First-principles data

compound  space group  case  experiment  theory  volume [Å³/atom]
In4AlP5  Imm2  at 4 GPa  -  DFT (PBE)  23.8
hexagonal NiCo2SiGe  P-6m2, no. 187  +3% biaxial strain in the (0001) plane  -  DFT (PBE)  12.9
hexagonal Co2Si (cobalt silicide)  P63/mmc, no. 194  at 16 GPa  Co2Si (Pnma) at ambient pressure: volume = 10.89 Å³/atom (diffraction)  DFT (PBEsol)  9.8
tetragonal YSc2N3 (yttrium scandium nitride)  I4/mmm, no. 139  -1.5% biaxial strain in the (110) plane  -  AM05  12.1